First-principles data

crystal, space group, method, result, measured
AlBa₂S₆Ta, No. 166, HSE06, calculated direct gap E_g^dir 1.22 eV; calculated SOC-corrected band gap 1.21 eV; calculated minimum direct band gap with spin-orbit coupling 1.21 eV, -
TlPd2S3, R-3m, HSE06, calculated direct gap E_g^dir 1.67 eV; calculated SOC-corrected band gap 1.48 eV; calculated minimum direct band gap with spin-orbit coupling 1.66 eV, -
Li2ZrSe3, C2/m, HSE06, calculated direct gap E_g^dir 1.81 eV; calculated SOC-corrected band gap 1.58 eV; calculated minimum direct band gap with spin-orbit coupling 1.80 eV, -
Cs2NaCrCl6, Fm-3m, HSE06, calculated direct gap E_g^dir 3.87 eV, -
HfNa₄Te₄, No. 121, r²SCAN+rVV10, calculated direct gap E_g^dir 2.52 eV; calculated SOC-corrected band gap 2.28 eV, -
CmPoCl, Pnma, HSE06, calculated direct gap E_g^dir 1.50 eV, -
InMo₂O₈Y, No. 164, HSE06, calculated direct gap E_g^dir 4.01 eV; calculated SOC-corrected band gap 4.00 eV, -
F₆NiSr, No. 148, HSE06, calculated direct gap E_g^dir 4.51 eV; calculated SOC-corrected band gap 4.47 eV, -
SSeSn, No. 31, HSE06, calculated direct gap E_g^dir 1.44 eV; calculated SOC-corrected band gap 1.30 eV; calculated minimum direct band gap with spin-orbit coupling 1.42 eV, "SSeSn (alloy, P-3m1): band gap 1.59 eV (nanostructure, diffuse reflectance)"
As₂Cs₂InRb, No. 72, HSE06, calculated direct gap E_g^dir 1.27 eV; calculated SOC-corrected band gap 1.24 eV, -
AgCl₆MnRh, No. 163, r²SCAN+U, calculated direct gap E_g^dir 1.73 eV, -
Li₂Na₃O₆Pu, No. 12, HSE06, calculated direct gap E_g^dir 3.44 eV, -
Cs2SnAs2Se9, P21, HSE06, calculated direct gap E_g^dir 1.56 eV; calculated SOC-corrected band gap 1.42 eV; calculated minimum direct band gap with spin-orbit coupling 1.55 eV, Cs2SnAs2Se9 (monoclinic): band gap 1.45 eV
Ba3Zr2Se7, I4/mmm, r²SCAN+rVV10, calculated direct gap E_g^dir 0.75 eV, -
barium hexafluoronickelate(IV) (BaNiF₆), No. 166, GW (G0W0@r²SCAN), calculated direct gap E_g^dir 5.14 eV; Z_VBM 0.71; Z factor at the conduction band edge 0.73; calculated SOC-corrected band gap 5.11 eV; calculated minimum direct band gap with spin-orbit coupling 5.14 eV, -
BaOSeZn, No. 63, HSE06, calculated direct gap E_g^dir 3.01 eV; calculated SOC-corrected band gap 2.98 eV, -